First-principles data

tetragonal PbSrHf₂O₆ (P4/mmm)
functional: MACE-MPA-0 (machine-learned potential)
mean atomic volume: 14.3 Å^3/atom

PbV2O6 (C2/m)
functional: rev-vdW-DF2
mean atomic volume: 14.2 Å^3/atom

orthorhombic Cd₂Zn₂Te₃Se (Fmm2)
functional: PBE
mean atomic volume: 31.1 Å^3/atom

orthorhombic Cd₂SnO₄ (Pbam)
functional: SevenNet-l3i5 (machine-learned potential)
mean atomic volume: 13.3 Å^3/atom
observed: volume = 12.51 Å³/atom (diffraction)